{"compound": "Hf2TaRu", "space_group": "P4/mmm, #123", "method": "PBEsol+SOC", "D(E) averaged from about 0.2 eV below to about 0.2 eV above EF [states/eV per atom]": 0.891}
{"compound": "PtNi", "space_group": "R-3m, #166", "method": "DFT-PBEsol", "magnetic moment per atom [μ_B/atom]": 0.51, "observed": "Ni0.5Pt0.5 (alloy, Fm-3m): saturation moment per atom 0.22 μB (average moment per atom)"}
{"compound": "MgTi2O4", "space_group": "Fd-3m", "system": "+2% uniaxial strain along [001]", "method": "GFN1-xTB (tight binding)", "lowest q = 0 optical phonon frequency ν_opt (minus sign if imaginary) [1/cm]": 67.20}
{"compound": "VMoN", "space_group": "P4/nmm, #129", "system": "keeping the NbMoN lattice", "method": "HISS", "calculated band gap Eg [eV]": 0.00}